Computed values

## tetragonal Fr5HF4 (I4/m, #87)
HSE06 hybrid DFT results
calculated largest eigenvalue gap in the neighborhood of the Fermi level: 3.764 eV
calculated energy separation between the highest filled and lowest empty states: 3.764 eV

## scheelite-type zirconium(IV) silicate, S(O), 1 of 16 replaced
HSE06 hybrid DFT results
calculated largest eigenvalue gap in the neighborhood of the Fermi level: 4.300 eV
calculated energy separation between the highest filled and lowest empty states: 4.300 eV
experiment: undoped ZrSiO4 (body-centred tetragonal, I41/amd): band gap 6.5 eV (approximate experimental value)

## cubic Ca6SnO8 (Fm-3m, #225), P(O) (6-fold site), 1 of 16 replaced
HSE06 hybrid DFT results
calculated largest eigenvalue gap in the neighborhood of the Fermi level: 2.391 eV
calculated energy separation between the highest filled and lowest empty states: 0.000 eV
total spin moment ms of the cell: 1 μB
maximum local spin moment: 0.354 μB

## rhombohedral Ba2La2NiTe2O12 (R-3, #148)
HSE06 hybrid DFT results
calculated largest eigenvalue gap in the neighborhood of the Fermi level: 4.574 eV
calculated energy separation between the highest filled and lowest empty states: 4.574 eV
maximum local spin moment: 1.758 μB

## scheelite-type scandium orthovanadate (I41/a, #88), Ga(V), 1 of 8 replaced
GGA-PBEsol results
calculated largest eigenvalue gap in the neighborhood of the Fermi level: 2.105 eV
calculated energy separation between the highest filled and lowest empty states: 0.000 eV
experiment: undoped ScVO4 (I41/amd): optical gap 3.49 eV (77 K, lowest band of the luminescence excitation spectrum)

## Ga8Te3S5 (P1), Br substituting for S (site 4 of 5), 1 in 10
rVV10 results
calculated largest eigenvalue gap in the neighborhood of the Fermi level: 0.367 eV
calculated energy separation between the highest filled and lowest empty states: 0.000 eV

## SrSi2-type barium silicide
HSE06 hybrid DFT results
calculated largest eigenvalue gap in the neighborhood of the Fermi level: 0.400 eV
calculated energy separation between the highest filled and lowest empty states: 0.400 eV
experiment: BaSi2 (orthorhombic, BaSi2 type, Pnma): band gap 1.3 eV (300 K, indirect; one of two listed values)

## SbTeI (C2/m), neutral Sb interstitial, 36-atom cell
r²SCAN+D3(BJ) results
calculated largest eigenvalue gap in the neighborhood of the Fermi level: 0.525 eV
calculated energy separation between the highest filled and lowest empty states: 0.000 eV
experiment: undoped SbTeI (phase not stated): optical gap 1.25 eV (along c, light polarised E parallel to c)

## monoclinic BaP3 (C2/m, #12), Sn(P) (3-fold site), 1 of 24 replaced
HSE06 hybrid DFT results
calculated largest eigenvalue gap in the neighborhood of the Fermi level: 0.698 eV
calculated energy separation between the highest filled and lowest empty states: 0.000 eV

## rhombohedral CuInHf2O6 (R3, #146), Va(Hf)[0] (site 1 of 2), 40-atom supercell
r²SCAN+rVV10 results
calculated largest eigenvalue gap in the neighborhood of the Fermi level: 2.091 eV
calculated energy separation between the highest filled and lowest empty states: 0.000 eV

## trigonal silver thioaluminate (P3m1, #156), Se(S) (4-fold site), doped with 5.56% selenium
HSE06 hybrid DFT results
calculated largest eigenvalue gap in the neighborhood of the Fermi level: 2.736 eV
calculated energy separation between the highest filled and lowest empty states: 2.736 eV
experiment: undoped AgAlS2 (I-42d): band gap 3.13 eV (single crystal, room-temperature gap)

## PbCd2Hg2Se5 (P1), neutral Hg vacancy (site 2 of 2), 30-atom cell
DFT-LDA results
calculated largest eigenvalue gap in the neighborhood of the Fermi level: 0.812 eV
calculated energy separation between the highest filled and lowest empty states: 0.035 eV

## Y2ZrO5 (C2/c), N substituting for O (site 3 of 3), 1 in 20
TASK results
remark: doubtful
calculated largest eigenvalue gap in the neighborhood of the Fermi level: 2.982 eV

## BN (F-43m), As substituting for B, 1 in 27
DD-PBE0 results
calculated largest eigenvalue gap in the neighborhood of the Fermi level: 4.207 eV
experiment: undoped BN (cubic, F-43m): band gap 6.4 eV

## Al2O3 (Pbcn), Er substituting for Al, 1 in 16
B1WC results
remark: doubtful
calculated largest eigenvalue gap in the neighborhood of the Fermi level: 5.497 eV
experiment: undoped Al2O3 (R-3c): band gap 8.8 eV

## orthorhombic Ba4B2N4O (Cmce, #64)
HSE06 hybrid DFT results
calculated largest eigenvalue gap in the neighborhood of the Fermi level: 4.002 eV
calculated energy separation between the highest filled and lowest empty states: 4.002 eV

## monoclinic Ba3MoO6 (C2/m, #12), Pb(Ba) (6-fold site), 1 of 12 replaced
MS0 results
calculated largest eigenvalue gap in the neighborhood of the Fermi level: 1.704 eV
calculated energy separation between the highest filled and lowest empty states: 1.704 eV

## triclinic Mg2Hg4Se3Te3 (P1, #1)
HSE06 hybrid DFT results
calculated largest eigenvalue gap in the neighborhood of the Fermi level: 0.473 eV
calculated energy separation between the highest filled and lowest empty states: 0.473 eV

## monoclinic Mg3GeSi4N8 (C2, #5)
r2SCAN meta-GGA results
calculated largest eigenvalue gap in the neighborhood of the Fermi level: 1.299 eV
calculated energy separation between the highest filled and lowest empty states: 0.236 eV

## orthorhombic MgMnHfSe4 (Imma, #74), In(Mn), 1 of 4 replaced
B3PW91 results
remark: doubtful: the moment doesn't fit the electron count, so bands are partly filled on this k-mesh
calculated largest eigenvalue gap in the neighborhood of the Fermi level: 0.882 eV
calculated energy separation between the highest filled and lowest empty states: 0.000 eV
total spin moment ms of the cell: 5 μB
maximum local spin moment: 4.463 μB

## cubic Pb2AlNbO6 (Fm-3m, #225), Bi(Pb), 1 of 8 replaced
AM05 results
calculated largest eigenvalue gap in the neighborhood of the Fermi level: 2.247 eV
calculated energy separation between the highest filled and lowest empty states: 0.000 eV

## YTiSi2O7 (C2)
HSEsol results
remark: doubtful
calculated largest eigenvalue gap in the neighborhood of the Fermi level: 3.102 eV

## orthorhombic MgPb2SSe2 (Imm2, #44)
HSE06 hybrid DFT results
calculated largest eigenvalue gap in the neighborhood of the Fermi level: 1.004 eV
calculated energy separation between the highest filled and lowest empty states: 1.004 eV

## rhombohedral Mg3MoO6 (R-3, #148)
HSE06 hybrid DFT results
calculated largest eigenvalue gap in the neighborhood of the Fermi level: 3.947 eV
calculated energy separation between the highest filled and lowest empty states: 3.947 eV